Computed values

Cu2Al3 (space group P-3m1, no. 164), +2% biaxial strain in the (0001) plane, other dimensions held; DFT (PBEsol); ρab (phonon-limited, 300 K): 9.108 μΩ cm; 300 K lattice-scattering resistivity along c: 11.41 μΩ cm; electron-phonon coupling constant λ: 0.316; mean free path of electrons at 300 K: 14.29 nm
TaTiC2 (space group P4/mmm, no. 123); DFT (PBEsol); density of states within about 0.2 eV of the Fermi energy: 0.294 states/eV per atom; average vF: 6.840 10⁵ m/s; G_Hill: 230.3 GPa; Young's modulus E in the Hill approximation: 553.5 GPa; elastic stiffness c11: 601.8 GPa; elastic stiffness c12: 208.9 GPa
Heusler YCu2In; DFT-LDA; density of states within about 0.2 eV of the Fermi energy: 0.327 states/eV per atom; average vF: 6.894 10⁵ m/s
hexagonal La2O3 (space group P-3m1); LAK; cell volume per atom: 17 Å³/atom; vs measured: La2O3 (Ia-3): volume = 18.62 Å³/atom (diffraction)